{"formula": "CdPo", "sg": "F-43m", "xc": "HSE06", "formation enthalpy [eV atom⁻¹]": -0.4}
{"formula": "SbF3", "sg": "Cmcm", "xc": "LDA", "remark": "doubtful: it includes the strain energy of another functional's geometry", "formation enthalpy [eV atom⁻¹]": -2.5, "experiment": "SbF3 (Ama2): formation enthalpy -909 kJ/mol, or -2.36 eV/atom (298 K)"}
{"formula": "PbGe12Si3", "sg": "P3m1", "xc": "r2SCAN", "volume per atom [Å3/atom]": 23}
{"formula": "In2Al5As4Sb3", "sg": "R3m", "xc": "r2SCAN", "unit cell dimension a [Å]": 4.245, "length of lattice vector c [Å]": 73.02, "D_calc [g/cm3]": 4.502, "mean nearest-neighbor separation [Å]": 2.536}
{"formula": "ordered BaHf0.5Zr0.5O3", "sg": "Fm-3m", "case": "P = 10 GPa", "xc": "PBEsol", "volume per atom [Å3/atom]": 14}
{"formula": "WMo2Se2Te4", "sg": "P-6m2", "case": "-4.5% biaxial strain in the (0001) plane", "xc": "r2SCAN+rVV10", "remark": "without LO-TO splitting", "highest phonon wavenumber at q = 0 (without LO–TO splitting) [cm⁻¹]": 309}
{"formula": "CuGaC4N4", "sg": "P-43m", "case": "+1.5% uniaxial strain along [111], other dimensions held", "xc": "TASK", "calculated smallest direct gap [eV]": 3.665}
{"formula": "B2 CaTe", "case": "P = 1.5 GPa", "xc": "HISS", "calculated smallest direct gap [eV]": 0.566}
{"formula": "Ga3P2As", "sg": "C2/m", "xc": "r2SCAN+D4", "calculated smallest direct gap [eV]": 1.277}
{"formula": "Si5CGe4", "sg": "I-4m2", "case": "at 12 GPa", "xc": "r2SCAN", "remark": "without LO-TO splitting", "highest phonon wavenumber at q = 0 (without LO–TO splitting) [cm⁻¹]": 601}
{"formula": "WO3", "sg": "P21/c", "xc": "BEEF-vdW", "volume per atom [Å3/atom]": 14, "experiment": "WO3 (P4/nmm): volume 13.83 Å³/atom (diffraction)"}
{"formula": "Ir7Zn", "sg": "Fm-3m", "xc": "r2SCAN", "D_calc [g/cm3]": 20.75, "mean nearest-neighbor separation [Å]": 2.712, "unit cell dimension a [Å]": 7.672, "⟨d⟩ from the Zn site to its 12 NNs [Å]": 2.712}
{"formula": "RbCdIrCl6", "sg": "P312", "xc": "TM", "average electron effective mass [m0]": 3.49}
{"formula": "Hf2SiGeO8", "sg": "I-4m2", "xc": "LDA", "formation enthalpy [eV atom⁻¹]": -3.3}
{"formula": "Na2Li2CaP2", "sg": "R-3m", "xc": "PBEsol", "θD^el [K]": 465.8}
{"formula": "In4NSb3", "sg": "R3m", "xc": "MS-PBEl", "remark": "doubtful: it includes the strain energy of another functional's geometry", "formation enthalpy [eV atom⁻¹]": 0.2}
{"formula": "MgInF6", "sg": "Fm-3m", "xc": "HSE06", "lowest optical phonon frequency at Γ (imaginary shown as negative) [cm⁻¹]": 45.56}
{"formula": "CaCdCu4O6", "sg": "Pmm2", "xc": "PBEsol", "compression modulus [GPa]": 77}
{"formula": "Al5P3AsSb", "sg": "R3m", "xc": "HISS", "calculated band gap [eV]": 0.9}
{"formula": "Ta6Cu3Ag", "sg": "Amm2", "xc": "PBEsol", "electronic density of states near the Fermi level (within about 0.2 eV) [states/eV per atom]": 0.586, "Voigt–Reuss–Hill shear modulus [GPa]": 70.74, "E_VRH [GPa]": 189.3, "Poisson's ratio (Voigt–Reuss–Hill average)": 0.338, "isotropic aggregate VP [km s⁻¹]": 4.453, "transverse sound velocity vt of the polycrystalline aggregate [km s⁻¹]": 2.205}
{"formula": "NaAgO2", "sg": "C2/c", "xc": "r2SCAN", "lowest optical phonon frequency at Γ (imaginary shown as negative) [cm⁻¹]": 112.7, "average ε∞": 4.678, "n∞ (orientational average)": 2.163}
{"formula": "Ca2PtAuN", "sg": "P4/mmm", "xc": "PBEsol", "formation enthalpy [eV atom⁻¹]": -0.8}
{"formula": "ScHf2N2", "sg": "Immm", "xc": "MACE-MPA-0 (machine-learned potential)", "formation enthalpy [eV atom⁻¹]": -1.5}
{"formula": "YScAl2N4", "sg": "R3m", "case": "-0.8% biaxial strain in the (10-10) plane", "xc": "r2SCAN", "volume per atom [Å3/atom]": 11}